TiV2B4 (#71) | r2SCAN | volume: 9 Å³/atom
NaI (#194), spin-paired calculation | r2SCAN | volume: 41 Å³/atom; vs measured: NaI (Fm-3m): volume 33.90 Å³/atom (diffraction)
Pt2Ga2Ge (#164) | r2SCAN | volume: 17 Å³/atom
Mo3O3N (#176) | r2SCAN | volume: 12 Å³/atom
Sn(NH3)ICl (P-1) | rev-vdW-DF2 | volume: 19 Å³/atom
Na2ZnSnSe4 (I-42m) | r2SCAN | volume: 24 Å³/atom
Cu3Sn4 (#166) | r2SCAN | volume: 20 Å³/atom
MoO3 (#173) | HSE06 | volume: 12 Å³/atom; vs measured: MoO3 (Pnma): volume 12.68 Å³/atom (293 K, diffraction)